Calculated properties

DFT (PBEsol) predicts that NiAs-type CrTe (space group P63/mmc) has a lattice parameter a of 4.037 angstrom, a c-axis lattice parameter of 5.930 angstrom, a calculated density of 7.126 g/cc, an avg. NN distance rNN of 2.762 angstrom and a smallest interatomic separation of 2.762 angstrom. When it is measured, a = 3.997, c = 6.222 Å (NiAs-type hexagonal).
DFT (PBEsol) predicts that trigonal SnSi2CGe2 (space group P3m1, trigonal) (biaxially strained by -2% in the ordered crystal's own (0001) plane) has a lattice parameter a of 3.716 angstrom and a c-axis lattice parameter of 9.405 angstrom.
DFT (PBEsol) predicts that a copper substitutional on zinc (Cu_Zn) (site 4 of 5) in trigonal Zn5MgO6 (space group P3m1, trigonal) (sublattice concentration 1/15) has a lattice parameter a of 3.246 angstrom, a c-axis lattice parameter of 15.57 angstrom, a doped-site bond distance d_avg, averaged over the 4 nearest neighbours of 1.979 angstrom and a volumetric strain based on volume per atom of -0.169 %.
r2SCAN meta-GGA gives a nitrogen substitutional on oxygen (N_O) in cubic tungstic oxide (dopant: N, 8.33%) a lattice parameter a of 3.823 angstrom, a doped-site bond distance d_avg, averaged over the 2 nearest neighbours of 1.941 angstrom and a volumetric strain based on volume per atom of 1.220 %.
DFT (PBEsol) predicts that orthorhombic copper(II) selenate (space group Cmcm, orthorhombic) has a lattice parameter a of 5.495 angstrom, a cell length b of 8.042 angstrom, a c-axis lattice parameter of 6.479 angstrom, a calculated density of 4.791 g/cc, an avg. NN distance rNN of 1.721 angstrom and a mean separation ⟨d⟩ between selenium and its 4 closest neighbors of 1.682 angstrom.
DFT (PBE) predicts that Ca substituting for Sr (site 1 of 2) in Ba2Sr2MoRuO8 (space group C2) (1 in 6) has a lattice parameter a of 5.584 angstrom, a cell length b of 13.27 angstrom, a c-axis lattice parameter of 5.589 angstrom, a doped-site bond distance d_avg, averaged over the 9 nearest neighbours of 2.694 angstrom and a volumetric strain based on volume per atom of -0.465 %.
DFT (PBE) predicts that tetragonal Sn4RuMg (space group I4/mcm, tetragonal) has a lattice parameter a of 6.848 angstrom and a c-axis lattice parameter of 11.38 angstrom. Experimentally, it has a = 6.747, c = 11.181 Å (diffraction).
r²SCAN+rVV10 gives rhombohedral ScGeSbTe4 (space group R3m, rhombohedral) a lattice parameter a of 4.172 angstrom and a c-axis lattice parameter of 41.99 angstrom.
DFT (PBE) predicts that a magnesium substitutional on zinc (Mg_Zn) in wurtzite zinc(II) oxide (dopant: Mg, 5.56%) has a lattice parameter a of 3.287 angstrom, a c-axis lattice parameter of 5.298 angstrom, a doped-site bond distance d_avg, averaged over the 4 nearest neighbours of 1.986 angstrom and a volumetric strain based on volume per atom of -0.119 %.
DFT (PBE) predicts that a phosphorus substitutional on sulfur (P_S) (next to 2 Hf and 1 Zr) in a sheet of ordered Hf0.5Zr0.5STe (sublattice concentration 1/12) has a lattice parameter a of 3.811 angstrom, a cell length b of 6.600 angstrom, a thickness d from the bottommost to the topmost atom of 3.323 angstrom, a doped-site bond distance d_avg, averaged over the 3 nearest neighbours of 2.523 angstrom and an areal strain based on area per atom of 0.790 %.
DFT (PBE) predicts that cubic PdPtSi (space group F-43m, cubic) has a lattice parameter a of 5.734 angstrom.
DFT (PBEsol) predicts that cubic InZnNiLu (space group F-43m, cubic) has a lattice parameter a of 6.461 angstrom, a calculated density of 10.19 g/cc, an avg. NN distance rNN of 2.798 angstrom and a smallest interatomic separation of 2.798 angstrom.
DFT (PBE) gives a silicon substitutional on gallium (Si_Ga) in tetragonal GaBAs2 (space group P-4m2, tetragonal) (dopant: Si, 25%) a lattice parameter a of 3.704 angstrom, a c-axis lattice parameter of 5.387 angstrom, a doped-site bond distance d_avg, averaged over the 4 nearest neighbours of 2.409 angstrom and a volumetric strain based on volume per atom of -0.649 %.
r2SCAN meta-GGA predicts that rhombohedral Sn2Pb3SSe4 (space group R3m, rhombohedral) has a lattice parameter a of 4.294 angstrom, a c-axis lattice parameter of 52.66 angstrom, a calculated density of 7.151 g/cc, an avg. NN distance rNN of 3.010 angstrom and a smallest interatomic separation of 2.920 angstrom.
DFT (PBE) gives trigonal Pb3C2Ge (space group P3m1, trigonal) a lattice parameter a of 3.982 angstrom, a c-axis lattice parameter of 10.33 angstrom, a calculated density of 8.406 g/cc, an avg. NN distance rNN of 2.398 angstrom and a smallest interatomic separation of 2.295 angstrom.
DFT (PBE) predicts that a niobium substitutional on hafnium (Nb_Hf) (site 2 of 2) in orthorhombic ordered Hf0.75Ti0.25C (space group Cmmm, orthorhombic) (dopant: Nb, 16.7%) has a lattice parameter a of 6.452 angstrom, a cell length b of 9.121 angstrom, a c-axis lattice parameter of 3.232 angstrom, a doped-site bond distance d_avg, averaged over the 6 nearest neighbours of 2.285 angstrom and a volumetric strain based on volume per atom of -1.560 %.